Q: What does DFT-PBE give for W$_{6}$Zr$_{2}$Sc (P$\bar{3}$m1, #164)?
A: The magnetic moment per atom is 0.00 μ_B/atom.

Task: estimate the DFT-r2SCAN result for CaCu5-type Cu$_{5}$Eu.
Answer: magnetic moment per atom 1.21 μ_B/atom
Experimentally, Cu5Eu (P6/mmm) has a saturation moment per atom of 1.167 μB (single crystal, 2 K, saturation magnetisation).

Task: estimate the r²SCAN+rVV10 result for CsCl-type RbH.
Answer: magnetic moment per atom 0.00 μ_B/atom

Q: What does optB86b-vdW give for NaAs$_{4}$O$_{6}$Br (P6/mmm, #191)?
A: The magnetic moment per atom is 0.00 μ_B/atom.

Task: estimate the DFT-r2SCAN result for CaSiN$_{2}$ (I$\bar{4}$2d, #122).
Answer: magnetic moment per atom 0.00 μ_B/atom

Task: estimate the r²SCAN+rVV10 result for Cs2Ag2IBr3 (Pmma).
Answer: magnetic moment per atom 0.00 μ_B/atom

Q: What does r²SCAN+rVV10 give for ThSb$_{2}$Te (Cmcm, #63)?
A: The magnetic moment per atom is 0.00 μ_B/atom.

Q: What does r²SCAN+rVV10 give for AgBaAs (P4/nmm, #129)?
A: The magnetic moment per atom is 0.00 μ_B/atom.

Task: estimate the DFT-PBE result for D8m Mo$_{5}$Si$_{3}$.
Answer: magnetic moment per atom 0.00 μ_B/atom

Q: What does DFT-r2SCAN give for Li3TaO4 (P2/c)?
A: The magnetic moment per atom is 0.00 μ_B/atom.

Q: What does DFT-r2SCAN give for Al$_{4}$La$_{3}$BaGe$_{2}$ (Amm2, #38)?
A: The magnetic moment per atom is 0.00 μ_B/atom.

Task: estimate the r²SCAN+rVV10 result for Sc$_{2}$CaSe$_{4}$ (Pnma, #62).
Answer: magnetic moment per atom 0.00 μ_B/atom

Task: estimate the DFT-r2SCAN result for CaCu5-type YCu5 (P6/mmm).
Answer: magnetic moment per atom 0.00 μ_B/atom

Task: estimate the DFT-r2SCAN result for SrNaSb (P4/nmm, #129).
Answer: magnetic moment per atom 0.00 μ_B/atom

Q: What does DFT-r2SCAN give for HoRu3C (Pm-3m) (remark: 4f moments left out)?
A: The magnetic moment per atom is 0.00 μ_B/atom.

Q: What does DFT-PBE give for L12 Au$_{3}$Li?
A: The magnetic moment per atom is 0.00 μ_B/atom.